DFT results

the hafnium niobium nitride HfNb2N [P4/nmm, #129] was studied in PET-OMat-S (machine-learned potential), where its cell volume per atom equals 15.3 Å3/atom.
Within DFT-LDA, copper(I) tetracyanoborate [P-43m, #215] (+2.4% isotropic strain within the (111) plane) is found to have a cell volume per atom of 15.0 Å3/atom.
Within r²SCAN, the gallium aluminum phosphide GaAl4P5 [I-4, #82] is found to have a cell volume per atom of 20.4 Å3/atom.
the strontium magnesium silver silicide SrMgAg2Si2 [C2/m, #12] was studied in GGA-PBEsol, where its cell volume per atom equals 20.1 Å3/atom.
Within DFT-LDA, TiPdIrAu intermetallic [I-4m2, #119] is found to have a density of electronic states g(E) within roughly 0.2 eV on either side of the Fermi level of 0.483 states/eV per atom and an average Fermi velocity of 4.323 10⁵ m/s.
ScSeCl [F-43m, #216] was studied in G0W0+BSE, where its median optical excitation energy equals 4.347 eV.
the indium gallium aluminum arsenide InGaAlAs3 [C222_1, #20] was studied in GGA-PBEsol, where its longitudinal acoustic velocity (polycrystalline average) equals 4.769 km/s, its isotropic aggregate VS equals 2.679 km/s and its elastic Debye temperature θD equals 306.1 K.
Rb2AsCl5 [I4mm, #107] (with the lattice vectors of Rb2AsBr5) was studied in HISS, where its theoretical E_gap equals 4.69 eV.
AlGa3N2P2 [Cmm2, #35] was studied in PET-OMAD-S (machine-learned potential) (remark: without LO-TO splitting), where its highest Γ-point phonon frequency equals 549 cm-1.
Hf4Si2CN [P-3m1] was studied in GGA-PBEsol (remark: without LO-TO splitting), where its highest Γ-point phonon frequency equals 605 cm-1.
Ta3Mo5 [P4/mmm] was studied in GGA-PBEsol, where its single-crystal elastic constant C33 equals 434.9 GPa, its single-crystal elastic constant C44 equals 95.95 GPa, its Poisson's ratio (Voigt–Reuss–Hill average) equals 0.311, its longitudinal acoustic velocity (polycrystalline average) equals 5.527 km/s, its isotropic aggregate VS equals 2.894 km/s and its elastic Debye temperature θD equals 382.0 K.
Mg2Zn2SeTe3 [R3m, #160] (uniaxial strain ∥ [11-20]: -2%) was studied in r²SCAN, where its ΔE vs. the undeformed cell equals 2.106 meV atom⁻¹ and its applied uniaxial stress (σ > 0 for tension) equals -1.163 GPa.
Within r²SCAN, ε-InAu3 (uniaxial strain ∥ [001]: -3%) is found to have a cell volume per atom of 18.3 Å3/atom. Measurements on unstrained InAu3 (Pmmn) find a volume of 17.98 Å³/atom (diffraction).
the cesium scandium oxide CsScO2 [P6_3/mmc, #194] (with the lattice vectors of CsLuO2) was studied in r²SCAN (remark: without LO-TO splitting), where its highest Γ-point phonon frequency equals 523 cm-1.
Within rev-vdW-DF2, MgYScIn intermetallic [F-43m, #216] is found to have a density of electronic states g(E) within roughly 0.2 eV on either side of the Fermi level of 0.805 states/eV per atom and an average Fermi velocity of 2.588 10⁵ m/s.
Within MACE-MPA-0+D3(BJ) (machine-learned potential), the cesium tin mercury bromide Cs2SnHgBr6 [R-3, #148] is found to have a cell volume per atom of 37.0 Å3/atom.